DFT results

PtAu (space group R-3m) was studied in optB88-vdW, where its volume equals 17 Å³ per atom. Experimentally, unstrained TiSe2 (P-3m1) has a volume of 21.80 Å³/atom (diffraction). Within LDA, 1T-titanium(IV) selenide ((0001) plane strained biaxially by -1.6%) is found to have a volume of 20 Å³ per atom.